Al2V4O9 (space group P321) by HSE06 → computed least direct gap 1.56 eV
NaSrGaTeO6 (space group I-4) by HSE06 → computed least direct gap 2.63 eV
Na3BN2 (space group P21/c) by HSE06 → computed least direct gap 3.05 eV
MgBeTe2 (space group I-42d) by HSE06 → computed least direct gap 2.89 eV, computed band gap with spin-orbit coupling 2.61 eV
LiAgSiTe3 (space group Cc) by HSE06 → computed least direct gap 1.84 eV, computed band gap with spin-orbit coupling 1.62 eV
Au3ScO6 (space group R-3m) by HSE06 → computed least direct gap 3.28 eV, computed band gap with spin-orbit coupling 3.15 eV, density 6.77 g/cm³, energy above competing phases 94 meV/atom
Na2NbSbO6 (space group R-3) by HSE06 → computed least direct gap 5.06 eV
SrCa4O4(O2) (space group I4/mmm) by HSE06 → computed least direct gap 4.30 eV, computed band gap with spin-orbit coupling 4.28 eV
LiIn4Al3As6Te2 (space group P-4m2) by HSE06 → computed least direct gap 1.47 eV, computed band gap with spin-orbit coupling 1.31 eV
ordered Mg0.75Zn0.25O (space group Pmn2_1) by HSE06 → computed least direct gap 4.52 eV
Be5Sb2Te4 (space group Pnma) by HSE06 → computed least direct gap 1.53 eV, computed band gap with spin-orbit coupling 0.78 eV
Nd16O25 (space group R3) by HSE06 (remark: 4f levels left out) → computed least direct gap 0.71 eV
LuAlTe3 (space group Cmc2_1) by HSE06+D3 → computed least direct gap 1.49 eV, computed band gap with spin-orbit coupling 1.21 eV, density 6.19 g/cm³, energy above competing phases 17 meV/atom
NiSi3P4 (space group I-42m) by HSE06 → computed least direct gap 1.00 eV
Cs4TlPb2BiF12 (space group P-1) by PBE0 → computed least direct gap 4.64 eV, computed band gap with spin-orbit coupling 3.79 eV, density 5.68 g/cm³, energy above competing phases 15 meV/atom
geversite (PtSb2) by HSE06 → computed least direct gap 0.32 eV [lab value: smallest direct gap = 0.4 eV]
Y3O4F (space group C2/m) by HSE06 → computed least direct gap 5.87 eV
Rb3TlCu2Nb2O2Te6 (space group P21) by HSE06 → computed least direct gap 1.95 eV, computed band gap with spin-orbit coupling 1.54 eV
MgBeAl2Si2N6 (space group P21) by HSE06 → computed least direct gap 6.28 eV
Bi3In2O2F11 (space group Pnma) by HSE06 → computed least direct gap 3.90 eV, computed band gap with spin-orbit coupling 3.69 eV
Mn2HfO6 (space group P-31m) by HSE06 → computed least direct gap 3.76 eV
CuAlSiSe4 (space group I-4) by HSE06 → computed least direct gap 3.18 eV, computed band gap with spin-orbit coupling 3.07 eV
α-MoO3 by HSE06 → computed least direct gap 4.32 eV [lab value: MoO3 (orthorhombic alpha-MoO3, Pnma): smallest direct gap = 3.2 eV (nanostructure, diffuse reflectance spectroscopy)]
Ba2Bi2O5 (space group P2_1/c) by HSE06 → computed least direct gap 3.10 eV, computed band gap with spin-orbit coupling 2.96 eV, density 7.46 g/cm³, energy above competing phases 28 meV/atom
Si5P3H (space group R3m) by HSE06 → computed least direct gap 1.47 eV
EuSbO4 (space group P2_1/c) by HSE06 → computed least direct gap 3.58 eV
TlAgCd2Se4 (space group I-42m) by HSE06 → computed least direct gap 0.66 eV, computed band gap with spin-orbit coupling 0.56 eV
9R perovskite BaSiO3 by HSE06 → computed least direct gap 5.59 eV
InAlO3 (space group R-3) by HSE06 → computed least direct gap 4.54 eV, computed band gap with spin-orbit coupling 4.33 eV
TaAsO4 (space group I-4) by r2SCAN → computed least direct gap 4.02 eV
Sr2BiInS5 (space group Cmc2_1) by HSE06 → computed least direct gap 2.73 eV, computed band gap with spin-orbit coupling 2.00 eV
BaTiSiO5 (space group P2_1/c) by HSE06 → computed least direct gap 5.27 eV, computed band gap with spin-orbit coupling 5.26 eV, density 4.15 g/cm³, energy above competing phases 33 meV/atom